Simulation summary

rev-vdW-DF2 predicts that a 2D form of CoSnCl6 (R3) (2 layers) has a density of states within about 0.2 eV of the Fermi level of 0.822 states/eV per atom, a spin polarisation near the Fermi level of -99.88 % and a largest spin moment on one atom of 2.463 μB.
r2SCAN gives the (001) facet of C11b Hf2Cu (16.8 Å film) a density of states within about 0.2 eV of the Fermi level of 1.296 states/eV per atom.
WC predicts that the (10-10) facet of omega-phase titanium (14.5 Å film) has a density of states within about 0.2 eV of the Fermi level of 1.216 states/eV per atom.
r2SCAN gives the (10-10) surface of NaHg2 (P6/mmm) (13.5 Å film) a density of states within about 0.2 eV of the Fermi level of 0.374 states/eV per atom.
revPBE+D3(BJ) gives a sheet of SnCuO2 (P4mm) (3 layers) (remark: doubtful) a density of states within about 0.2 eV of the Fermi level of 0.336 states/eV per atom.
Measurements on Co (cubic close-packed (fcc), nanocrystalline, Fm-3m) find an ordered moment of 1.8 μB (film, 21.6 nm, for Co, 300 K, SQUID magnetometry). PBEsol gives fcc cobalt a density of states within about 0.2 eV of the Fermi level of 1.139 states/eV per atom, a mean Fermi velocity of 3.747 10⁵ m/s, a spin polarisation near the Fermi level of -73.76 % and a largest spin moment on one atom of 1.610 μB.
LDA predicts that the (110) facet of zinc-blende TlBi (12.4 Å film) (remark: doubtful) has a density of states within about 0.2 eV of the Fermi level of 0.231 states/eV per atom.
PW91 gives the (110) facet of titanium nitride (TiN) (8.9 Å film) a density of states within about 0.2 eV of the Fermi level of 0.371 states/eV per atom.
PBEsol+D3(BJ) predicts that the (010) facet of Pb3GeSn2 (Imm2) (7.0 Å film) has a density of states within about 0.2 eV of the Fermi level of 0.618 states/eV per atom.
PBE gives the (110) facet of B1 hafnium nitride (4.8 Å film) a density of states within about 0.2 eV of the Fermi level of 0.664 states/eV per atom.
PBEsol gives the (001) facet of platinum (Pt) (21.8 Å film) a density of states within about 0.2 eV of the Fermi level of 1.939 states/eV per atom.
PBEsol predicts that TaNiSi (F-43m) has a density of states within about 0.2 eV of the Fermi level of 0.714 states/eV per atom and a mean Fermi velocity of 3.892 10⁵ m/s.